[PBE+D3] monoclinic indium monoselenide (C2/m, no. 12), two-dimensional crystal, 1 layer: EA = 3.68 eV; vs measured: InSe (layered, R3m): electron affinity = 4.45 eV (few layers)